{"formula": "Ag2CdO4", "sg": "C2/c", "xc": "RS-DDH", "theoretical maximum bandgap in the neighbourhood of the Fermi energy [eV]": 1.907, "theoretical E_LUMO − E_HOMO [eV]": 1.907}
{"formula": "AcZn2PN4", "sg": "I-42m", "case": "neutral He interstitial, 32-atom cell", "xc": "HSEsol", "theoretical maximum bandgap in the neighbourhood of the Fermi energy [eV]": 2.732, "theoretical E_LUMO − E_HOMO [eV]": 2.732}
{"formula": "Ba4GaTaO8", "sg": "Cmmm", "case": "rubidium substituting for barium (site 1 of 2), 8.33% Rb-doped", "xc": "HISS", "theoretical maximum bandgap in the neighbourhood of the Fermi energy [eV]": 2.962, "theoretical E_LUMO − E_HOMO [eV]": 2.662, "total magnetic moment per cell [Bohr magnetons]": 1, "largest on-site spin moment [Bohr magnetons]": 0.826}
{"formula": "Ca2BiAsO6", "sg": "Cmc21", "case": "Zr substituting for Bi, 1 in 4", "xc": "r2SCAN", "remark": "doubtful", "theoretical maximum bandgap in the neighbourhood of the Fermi energy [eV]": 2.010}
{"formula": "C-type lutetium pyrosilicate", "case": "tantalum substituting for lutetium, 25% Ta-doped", "xc": "HSE06", "theoretical maximum bandgap in the neighbourhood of the Fermi energy [eV]": 4.366, "theoretical E_LUMO − E_HOMO [eV]": 1.709, "total magnetic moment per cell [Bohr magnetons]": 2, "experiment": "undoped Lu2Si2O7 (C2/m): optical gap 7.15 eV (10 K, exciton peak in synchrotron VUV luminescence excitation)"}
{"formula": "InGa2Al5P8", "sg": "Pm", "xc": "DD-PBE0", "theoretical maximum bandgap in the neighbourhood of the Fermi energy [eV]": 2.250, "theoretical E_LUMO − E_HOMO [eV]": 2.250}
{"formula": "Ba2V3O9", "sg": "P21", "case": "K substituting for Ba (10-fold site), 1 in 4", "xc": "HISS", "remark": "doubtful", "theoretical maximum bandgap in the neighbourhood of the Fermi energy [eV]": 3.156}
{"formula": "YCu2BiO2Se2", "sg": "P4mm", "case": "titanium substituting for yttrium, site fraction 1/4", "xc": "DD-PBE0", "theoretical maximum bandgap in the neighbourhood of the Fermi energy [eV]": 0.855, "theoretical E_LUMO − E_HOMO [eV]": 0.855, "total magnetic moment per cell [Bohr magnetons]": 0.999, "largest on-site spin moment [Bohr magnetons]": 0.804}
{"formula": "hafnium triselenide", "sg": "P21/m", "case": "cerium substituting for hafnium, site fraction 1/8", "xc": "DD-RSH-CAM", "theoretical maximum bandgap in the neighbourhood of the Fermi energy [eV]": 1.302, "theoretical E_LUMO − E_HOMO [eV]": 1.302, "experiment": "undoped HfSe3 (ZrSe3 type, P21/m): optical gap 1.02 eV (diffuse reflectance spectroscopy)"}
{"formula": "yttrium pentaphosphide", "sg": "P21/m", "case": "strontium substituting for yttrium, site fraction 1/6", "xc": "HSE06", "theoretical maximum bandgap in the neighbourhood of the Fermi energy [eV]": 0.443, "theoretical E_LUMO − E_HOMO [eV]": 0.000}
{"formula": "Al6P5Sb", "sg": "P3m1", "case": "zinc substituting for aluminum (site 5 of 6), 5.56% Zn-doped", "xc": "HSE06", "remark": "doubtful: the k-mesh, or the interpolation on it, may be too coarse", "theoretical maximum bandgap in the neighbourhood of the Fermi energy [eV]": 0.785}
{"formula": "BaCu2GeS4", "sg": "P3121", "case": "O substituting for S (site 1 of 2), 1 in 36", "xc": "HSE12", "theoretical maximum bandgap in the neighbourhood of the Fermi energy [eV]": 2.837, "theoretical E_LUMO − E_HOMO [eV]": 2.837, "experiment": "undoped BaCu2GeS4 (P3121): band gap 2.49 eV (UV-vis diffuse reflectance)"}